Calculated properties

When tetragonal MoRh6Ga [P4/mmm, #123] is calculated with SevenNet-0 (machine-learned potential), the mean atomic volume is 14.5 A^3/atom. When In2Ga2PSb3 [P3m1] (at 4 GPa) is calculated with GGA-PBEsol, the mean atomic volume is 27.3 A^3/atom. When Sc3Ag3VTe8 [R-3m] is calculated with GGA-PBEsol, the mean atomic volume is 26.3 A^3/atom. We ran GGA-PBEsol on rhombohedral Al7P4Sb3 [R3, #146] (-2% biaxial strain parallel to (11-20)) and found that its mean atomic volume is 23.2 A^3/atom. When orthorhombic MnFePtNi [Pmmm, #47] is calculated with GGA-PBEsol, the mean atomic volume is 12.3 A^3/atom. We ran GFN1-xTB (tight binding) on monoclinic GaAl7P2As6 [Pm, #6] (-1% biaxial strain parallel to (100)) and found that its mean atomic volume is 21.5 A^3/atom. We ran r²SCAN on rhombohedral Ta2W3 [R-3m, #166] and found that its mean atomic volume is 16.6 A^3/atom. We ran GFN1-xTB (tight binding) on AlCu7 [P2/m] (remark: doubtful: it relaxed to a cell whose proportions differ from the given one's by over 8%) and found that its mean atomic volume is 14.6 A^3/atom. We ran r²SCAN on orthorhombic HfGe2 [Cmcm, #63] ([001] axis strained uniaxially by -1%) and found that its mean atomic volume is 17.7 A^3/atom. As measured, unstrained HfGe2 (Cmcm) has a volume of 18.03 Å³/atom (diffraction). When monoclinic SbCl5 [P2_1/c, #14] (at 4 GPa) is calculated with PET-MAD-S 1.6+D3(BJ) (machine-learned potential), the mean atomic volume is 22.7 A^3/atom. In experiments on SbCl5 (P21/c) at ambient pressure, the volume is 27.27 Å³/atom (diffraction). When orthorhombic Lu5BiS4 [Immm, #71] is calculated with HSE06, the mean atomic volume is 21.6 A^3/atom. We ran mBEEF on PbCrF6 [R-3m] and found that its mean atomic volume is 13.2 A^3/atom. When alpha-NaHg is calculated with GGA-PBEsol, the mean atomic volume is 24.6 A^3/atom. In the lab, it shows a volume of 25.26 Å³/atom (diffraction). When tetragonal Sr2RuZrO6 [P4/mmm, #123] is calculated with r²SCAN, the mean atomic volume is 13.3 A^3/atom. When tetragonal ZrHg2Sb [I-4m2, #119] is calculated with r²SCAN, the mean atomic volume is 22.4 A^3/atom. We ran PBEsol+U on cubic CmSe2 [Fm-3m, #225] and found that its mean atomic volume is 26.8 A^3/atom.